{"formula": "Mo6Ta", "sg": "No. 148", "xc": "OFR2", "calculated band gap [eV]": 0.00}
{"formula": "CsLi3S12Ta4", "sg": "No. 204", "xc": "SCAN", "calculated band gap [eV]": 0.37}
{"formula": "Ca2Cl5Rb", "sg": "No. 71", "xc": "hybrid DFT (HSE06)", "calculated band gap [eV]": 6.15}
{"formula": "(1 0 0) O4TaW surface", "sg": "No. 31", "case": "film 8.3 angstroms in thickness", "xc": "DFT (PBEsol)", "calculated band gap [eV]": 0.00}
{"formula": "(11-20) CrCsSe2 surface", "sg": "No. 166", "case": "film 3.9 angstroms in thickness", "xc": "DFT (PBEsol)", "calculated band gap [eV]": 0.00}
{"formula": "SnGe", "sg": "P63mc", "case": "(10-10) surface, 15.0 Å film, hydrogen-capped", "xc": "vdW-DF3-opt1", "remark": "doubtful: the gap is so narrow that the bands may be crossed or inverted", "calculated band gap [eV]": 0.06}
{"formula": "BeMg3S4", "sg": "No. 121", "xc": "hybrid DFT (HSE06)", "calculated band gap [eV]": 4.52}
{"formula": "(0 0 1) BaCs2I4 surface", "sg": "No. 12", "case": "film 9.3 angstroms in thickness", "xc": "hybrid DFT (HSE06)", "calculated band gap [eV]": 4.40}
{"formula": "B6MnV", "sg": "No. 8", "xc": "hybrid DFT (HSE06)", "calculated band gap [eV]": 0.00}
{"formula": "(11-20) S3V2 surface", "sg": "No. 167", "case": "film 8.4 angstroms in thickness", "xc": "PBEsol+DMFT", "calculated band gap [eV]": 0.00}
{"formula": "In2Ga2Se3Te", "sg": "Pm", "case": "sheet, 2 layers", "xc": "HISS", "calculated band gap [eV]": 1.79}
{"formula": "Ca3Zn4", "sg": "Immm", "case": "(010) surface, 6.6 Å film", "xc": "hybrid DFT (HSE06)", "calculated band gap [eV]": 0.00}
{"formula": "Mo2ReTi5", "sg": "No. 25", "xc": "DFT (r2SCAN)", "calculated band gap [eV]": 0.00}
{"formula": "Fe2Se4Sr", "sg": "No. 87", "xc": "hybrid DFT (HSE06)", "calculated band gap [eV]": 0.00}
{"formula": "P2SrZn2", "sg": "No. 139", "xc": "hybrid DFT (HSE06)", "calculated band gap [eV]": 0.89, "lab value": "P2SrZn2 (P-3m1): band gap = 1.7 eV (powder, diffuse reflectance)"}
{"formula": "LiCuNb2Se6", "sg": "R3", "xc": "M06-SX", "calculated band gap [eV]": 0.92}
{"formula": "O3SnSr", "sg": "No. 167", "xc": "DFT (r2SCAN)", "calculated band gap [eV]": 2.56, "lab value": "O3SnSr (Pnma): band gap = 4.0 eV (approximate value)"}
{"formula": "CoNi2Se4", "sg": "C2/m", "case": "(001) surface, 10.6 Å film", "xc": "HSEsol", "calculated band gap [eV]": 0.00}
{"formula": "PtSe4Zr", "sg": "No. 12", "case": "sheet, 2-layer-thick film", "xc": "r²SCAN+rVV10+SOC", "calculated band gap [eV]": 0.72}
{"formula": "Sr5Nb2V2O15", "sg": "P3m1", "xc": "DFT (PBEsol)", "calculated band gap [eV]": 1.54}
{"formula": "SrIrBN", "sg": "P4/nmm", "xc": "optB88-vdW", "calculated band gap [eV]": 0.00}
{"formula": "(1 0 1) BaCaPb surface", "sg": "No. 129", "case": "film 13.3 angstroms in thickness", "xc": "HISS", "remark": "doubtful: the gap is so narrow that the bands may be crossed or inverted", "calculated band gap [eV]": 0.05}
{"formula": "(0 1 0) HfMo2N4Ti surface", "sg": "No. 12", "case": "film 4.3 angstroms in thickness", "xc": "r²SCAN+rVV10", "calculated band gap [eV]": 0.00}
{"formula": "(10-10) Co2Sc surface", "sg": "No. 194", "case": "film 4.1 angstroms in thickness", "xc": "hybrid DFT (HSE06)", "calculated band gap [eV]": 0.00, "lab value": "bulk Co2Sc (MgCu2 type, Fd-3m): band gap = 0 eV (a metal, no gap)"}
{"formula": "(1 1 0) Au3Mg8Sn2 surface", "sg": "No. 65", "case": "film 7.6 angstroms in thickness", "xc": "hybrid DFT (HSE06)", "calculated band gap [eV]": 0.00}
{"formula": "(1 0 0) CsLi2Sb surface", "sg": "No. 59", "case": "film 9.5 angstroms in thickness", "xc": "HISS+SOC", "calculated band gap [eV]": 1.70}
{"formula": "TaGeTe4", "sg": "Cmc21", "xc": "rVV10", "calculated band gap [eV]": 0.00}
{"formula": "Cd4HgS3Se2", "sg": "R3m", "case": "(010) surface, 4.2 Å film", "xc": "vdW-DF2", "calculated band gap [eV]": 1.90}
{"formula": "OPb2Ti6", "sg": "No. 164", "xc": "r²SCAN-L", "calculated band gap [eV]": 0.00}
{"formula": "O3PbZr", "sg": "No. 148", "xc": "r²SCANh", "calculated band gap [eV]": 3.92}
{"formula": "FePt2", "sg": "I4/mmm", "case": "(001) surface, 22.6 Å film", "xc": "PBEsol+DMFT", "calculated band gap [eV]": 0.00}
{"formula": "(0 1 0) NbNiTi surface", "sg": "No. 46", "case": "film 6.1 angstroms in thickness", "xc": "hybrid DFT (HSE06)", "calculated band gap [eV]": 0.00}